First-principles data

At the PET-OMat-S (machine-learned potential) level, monoclinic TaNb₃P₄ (C2) shows a volume of 16 Å³ per atom.
At the PBE+U level, Li5NiF8 (C2/m) shows a volume of 10 Å³ per atom.
According to PBE+D3(BJ), monoclinic WMoS₃Se (Cm) ((100) in-plane biaxial strain of +0.75%) has a volume of 18 Å³ per atom.
According to PBE+U, tetragonal EuAu₂CdGe (P4/nmm) has a volume of 24 Å³ per atom.
According to MACE-MPA-0 (machine-learned potential), tetragonal AgCuSn (I4mm) (at p = 16 GPa) has a volume of 16 Å³ per atom.
At the AM05 level, rhombohedral InAlO₃ (R3m) ((11-20) in-plane biaxial strain of -1%) shows a volume of 11 Å³ per atom.
According to PET-OMat-S (machine-learned potential), LiLa2RuO6 (P21/c) (+0.75% biaxial strain in the (100) plane) (remark: not the ground state) has a volume of 13 Å³ per atom. In experiments on unstrained LiLa2RuO6 (P21/c), the volume is 12.20 Å³/atom (diffraction).
According to PBE, wurtzite indium phosphide has a volume of 26 Å³ per atom. In experiments on InP (F-43m), the volume is 25.27 Å³/atom (diffraction).